Bi2HgAgSr2 (space group P3m1), +0.75% biaxial strain in the (0001) plane
functional: DFT (PBEsol)
density of electronic states g(E) within roughly 0.4 eV on either side of the Fermi level: 0.326 states/eV per atom
strain-induced change in total energy: 0.750 meV atom⁻¹
mean in-plane stress σ∥ (positive = tensile): 0.324 GPa

CoMoNb (space group Cm), Cm order
functional: r2SCAN meta-GGA
density of electronic states g(E) within roughly 0.4 eV on either side of the Fermi level: 0.965 states/eV per atom

Au5Cr (space group C2/m), +1% uniaxial strain along [001]
functional: r2SCAN meta-GGA
density of electronic states g(E) within roughly 0.4 eV on either side of the Fermi level: 0.341 states/eV per atom
maximum site-projected spin moment: 3.899 μ_B

Mn3Si2Te6 (space group P-31c), at 6 GPa
functional: DFT (PBEsol)
remark: not the ground state
density of electronic states g(E) within roughly 0.4 eV on either side of the Fermi level: 0.640 states/eV per atom
spin polarisation near the Fermi level: -17.09 %
maximum site-projected spin moment: 3.117 μ_B
expt.: Mn3Si2Te6 (P-31c) at ambient pressure: ordered moment 4.55 μB (for Mn, neutron diffraction)